rhombohedral Al₂PBi in R3̄m, at the lattice parameters of Al₂PSb; GGA-PBEsol; lowest optical-branch frequency at the BZ center (negative for an imaginary mode) 106.7 cm⁻¹
monoclinic SnBaS₂ in P2₁/c, +2% uniaxial strain parallel to [010]; r²SCAN; lowest optical-branch frequency at the BZ center (negative for an imaginary mode) 21.79 cm⁻¹; mean high-frequency relative permittivity 6.191; direction-averaged n(0) 2.488
orthorhombic GaIn₂As₃ in Imm2; SevenNet-0 (machine-learned potential); lowest optical-branch frequency at the BZ center (negative for an imaginary mode) 58.53 cm⁻¹
CdPbSTe in R3m; GGA-PBEsol; lowest optical-branch frequency at the BZ center (negative for an imaginary mode) 64.04 cm⁻¹
hexagonal Pb₆Se₅Te in P6̄m2; r²SCAN; lowest optical-branch frequency at the BZ center (negative for an imaginary mode) 19.48 cm⁻¹
monoclinic ScLaO₃ in P2₁/m, at the lattice parameters of LaYO₃; GGA-PBEsol; lowest optical-branch frequency at the BZ center (negative for an imaginary mode) 100.9 cm⁻¹; mean high-frequency relative permittivity 4.828; direction-averaged n(0) 2.197 [lab value: ScLaO3 (Pnma): refractive index = 2.11 (film, ellipsometry at 400 nm)]
rhombohedral AlGaIn₂S₆ in R3; MACE-MPA-0 (machine-learned potential); lowest optical-branch frequency at the BZ center (negative for an imaginary mode) 56.24 cm⁻¹
orthorhombic KNO₂ in Imm2; GGA-PBEsol; lowest optical-branch frequency at the BZ center (negative for an imaginary mode) 96.03 cm⁻¹
CsRbZrF6 in P3m1; PET-MAD-S 1.6 (machine-learned potential); lowest optical-branch frequency at the BZ center (negative for an imaginary mode) 44.70 cm⁻¹
hcp Y in P6₃/mmc; GGA-PBE; lowest optical-branch frequency at the BZ center (negative for an imaginary mode) 88.34 cm⁻¹
trigonal Hf₃SrBa₂O₉ in P3̄m1; MACE-MPA-0 (machine-learned potential); lowest optical-branch frequency at the BZ center (negative for an imaginary mode) -67.86 cm⁻¹
w-InN, ε_biax = +0.75% in the (101̄0) plane; PET-OMat-S (machine-learned potential); lowest optical-branch frequency at the BZ center (negative for an imaginary mode) 85.37 cm⁻¹